Within r²SCAN, Sr3MnN3 (P63/m) is found to have a calculated band gap of 0.00 eV.
Within r2SCAN+rVV10 with independent particles and HSE06's gap, Ba4AcSbTe4 (I4/mmm) is found to have an ε∞ (IPA) of 7.09, a variation of the optical absorption onset with polarisation of 0.80 eV, a theoretical maximum solar cell efficiency for a film 500 nm thick of 24.5 % and an absorption coefficient at 589 nm of 7.75 per μm.
NaHg2InO4 (C2/m) was studied in r²SCAN, where its V/N equals 15.7 Å³ per atom.
Li2RhBi (F-43m) (wavelength: 633, thickness: 10) was studied in PBEsol, where its a* value equals -10, its color coordinate b* equals 35, its chroma C* equals 37, its solar absorptivity of a planar surface equals 40 %, its luminous transmittance in daylight (10 nm film) equals 49 % and its width of the energy window where the principal components of Re ε differ in sign equals 0.00 eV.
TlAuO3 (Pnma) was studied in r²SCAN, where its V/N equals 14.7 Å³ per atom.
Within r²SCAN, K2Sr2Pt (P-3m1) is found to have a V/N of 51.5 Å³ per atom.
Within r²SCAN, Ti2NiBe3 (R-3m) is found to have a calculated band gap of 0.00 eV.
Within PBE0, NaTiO(PO4) (Cc) is found to have a formation energy from the elements of -2.71 eV/atom.
LiY2CBi (P4/mmm) was studied in r²SCAN, where its net spin moment equals 0.00 μ_B/atom.
Within r2SCAN+rVV10, CsCuO (Cmcm) is found to have a V/N of 25.2 Å³ per atom. Experimentally, it has a volume of 25.60 Å³/atom (diffraction).
Within r2SCAN+D4, BI3 (P63/mmc) is found to have a mass per unit volume of 3.04 g/cc and an E_compound − E_competing phases of 71 meV/atom. As measured, BI3 (P63/m) has a density of 3.96 g/cm³ (298 K).
LiBiSb2 (P4/mmm) was studied in PBEsol, where its formation energy from the elements equals -0.18 eV/atom.
RbB2F7 (P2/c) was studied in r2SCAN, of the electrons alone, at long wavelengths, where its optical anisotropy Δn equals 0.012 and its index of refraction equals 1.312.
Lu3AlO6 (R-3) was studied in r²SCAN, where its mass per unit volume equals 8.71 g/cc, its E_compound − E_competing phases equals 33 meV/atom and its cohesive energy (E_coh) equals 7.07 eV/atom.
SrMgGe2O6 (C2/c) was studied in r²SCAN, where its net spin moment equals 0.00 μ_B/atom.
Within r²SCAN, Y2ScIrC4 (Immm) is found to have a net spin moment of 0.00 μ_B/atom.
orthorhombic LaScO3 (Pnma) was studied in r²SCAN, where its formation energy from the elements equals -3.83 eV/atom.
h-BN (P63/mmc) was studied in rev-vdW-DF2, where its net spin moment equals 0.00 μ_B/atom.
LuRu (Pm-3m) was studied in isotropic Eliashberg theory in PBEsol, where its isotropic Migdal–Eliashberg critical temperature equals 0.3 K.
TlZnMoO4(OH) (P31) was studied in DD-r2SCANH with spin-orbit coupling, where its DD-r²SCANH Eg(min. direct) − Eg(fundamental) equals 0.00 eV.
GeCl2 (P41212) was studied in optB86b-vdW, where its net spin moment equals 0.00 μ_B/atom.
LiZnP (F-43m) was studied in r²SCAN, where its electronic contribution to the dielectric constant from r2SCAN equals 8.81.
Within r2SCAN+rVV10, YOCl (R-3m) is found to have a frequency of the highest optical mode at q = 0 neglecting LO–TO splitting of 511 cm^-1, a wavenumber of the most intense Raman band in the 120–400 cm⁻¹ region of 171 cm^-1, a scattering efficiency S of the strongest band at Raman shifts from 120 to 400 cm⁻¹ of 143.3 10⁻⁹ per cm and steradian, a differential Raman cross-section per unit volume summed over all non-LO lines between 120 and 400 cm⁻¹ of 197.6 10⁻⁹ per cm and steradian and a fraction of the full spectrum's integrated Raman intensity due to the strongest line from 120 to 400 cm⁻¹ of 44 %.
Al23AsO36 (P1) was studied in HSE06, where its calculated band gap equals 4.83 eV.
RbSeO2F (Ama2) (without spin polarization) was studied in r²SCAN, where its mass per unit volume equals 3.51 g/cc and its cohesive energy (E_coh) equals 3.62 eV/atom.
Within r²SCAN, CuH (P63mc) is found to have a calculated minimum direct energy gap of 1.69 eV.
Within r2SCAN, for the best-conducting or the mean polarisation, Zr5CuPb3 (P63/mcm) (remark: above a zero of ε1 at 1.82 eV that is too damped to count) is found to have a lowest plasmon energy for the most conductive or the average polarisation of 16.06 eV.
brannerite-type CdV2O6 was studied in r²SCAN, where its electronic dielectric constant equals 5.52.
LiRuPdGe (Pnma) was studied in r²SCAN, where its net spin moment equals 0.00 μ_B/atom.
Within a calculation of effective masses (r2SCAN on HSE06+D3's structure, without spin-orbit coupling), ScI3 (R-3) is found to have a smallest principal effective mass of holes of 0.48 m0, a maximum eigenvalue of the hole effective-mass tensor of 1.61 m0, a splitting between the top two valence bands at the VBM of 0.05 eV, a minimum energy separation to the next conduction band for states near the CBM of 0.01 eV, a smallest separation ΔE_min to the next band for near-edge hole states of 0.00 eV and a mean m* of the heavier charge carrier (r²SCAN) of 2.17 m0.
Within r²SCAN, RbCaF3 (I4/mcm) is found to have a formation energy from the elements of -3.72 eV/atom.
TiMoC2 (P63/mmc) was studied in PBEsol, quasi-harmonic to first order, where its mean linear thermal expansivity at 300 K calculated with the PBEsol functional equals 4.7 ppm/°C, its average αL (PBEsol, 300–1000 K) equals 6.1 ppm/°C and its PBEsol Grüneisen parameter γ at 300 K equals 1.57.